Within PBEsol+D3(BJ), BeCd$_3$Se$_2$Te$_2$ [No. 42] is found to have a m$_h$* (harmonic average over directions) of 0.211 m_0.
Within r2SCAN, ordered KCaI$_{0.5}$Br$_{2.5}$ [No. 38] is found to have a m$_e$* of 0.83 m_0.
Within HSE06, InGaAl2P2Sb2 [P2] (+2.4% biaxial strain in the (001) plane, other dimensions held) (remark: without LO-TO splitting) is found to have a highest Γ-point phonon frequency of 357 cm^-1.
Hg$_6$S$_2$TeSe$_3$ [No. 1] was studied in r2SCAN+rVV10, where its average volume per atom equals 28.7 Å³/atom.
ordered Mg$_{0.75}$Zn$_{0.25}$O [No. 156] (uniaxial strain ε = -2% along [0001]) was studied in rigid-ion Morse (force field), where its average volume per atom equals 11.9 Å³/atom.
Within PET-MAD-S 1.6 (machine-learned potential), V$_2$W$_3$N$_5$ [No. 187] is found to have a G$_{VRH}$ of 165.8 GPa, a Hill Young's modulus E$_H$ of 423.1 GPa, an elastic tensor component C$_{11}$ of 543.3 GPa, an elastic tensor component C$_{12}$ of 200.9 GPa, an elastic tensor component C$_{13}$ of 168.3 GPa and an elastic tensor component C$_{33}$ of 674.0 GPa.
Within HISS, Ti$_2$W [No. 139] is found to have a N(E) within ~0.2 eV of E$_F$ of 1.016 states/eV per atom and an average Fermi velocity of 3.001 10⁵ m/s.
Within N12, Hf$_2$Ga [No. 139] is found to have an average volume per atom of 19.3 Å³/atom. As measured, Hf2Ga (I4/mcm) has a volume of 19.74 Å³/atom (diffraction).
Within WC, MgY$_2$Li [No. 99] is found to have a N(E) within ~0.2 eV of E$_F$ of 1.234 states/eV per atom and an average Fermi velocity of 2.131 10⁵ m/s.
HfWTi$_2$C$_4$ [No. 160] (same cell size and shape as TaWTi$_2$C$_4$) was studied in PBEsol, where its N(E) within ~0.2 eV of E$_F$ equals 0.255 states/eV per atom.
Pb$_2$MgSnTe$_4$ [No. 160] (biaxial ε$_∥$ = -1%, (11$\bar{2}$0) plane) was studied in HSE06, where its cell parameter a equals 4.457 Å, its lattice parameter c equals 43.54 Å, its crystal density equals 7.037 g/cm3, its average nearest-neighbor distance equals 3.097 Å, its minimum distance from Te to its nearest neighbors equals 2.971 Å and its maximum distance from Te to its first-shell neighbors equals 3.266 Å.
Cs2BaCl2Br2 [I4/mmm] was studied in SevenNet-0 (machine-learned potential) (remark: without LO-TO splitting), where its highest Γ-point phonon frequency equals 203 cm^-1.
Within PET-OMat-S (machine-learned potential), Mg$_2$PbSiBi$_4$ [No. 82] (remark: without LO-TO splitting) is found to have a highest Γ-point phonon frequency of 280 cm^-1.
WRu3 [P4/mmm] was studied in LDA, where its N(E) within ~0.2 eV of E$_F$ equals 0.956 states/eV per atom.
CeSH [No. 194] was studied in PBEsol, where its ΔH$_f$ equals -1.51 eV atom⁻¹.
Within PBEsol, Ca4TeSeF4 [Cmmm] (remark: doubtful: it relaxed to a cell whose proportions differ from the given one's by over 8%) is found to have an average high-frequency dielectric constant of 4.767 and a static refractive index n(0) averaged over directions of 2.183.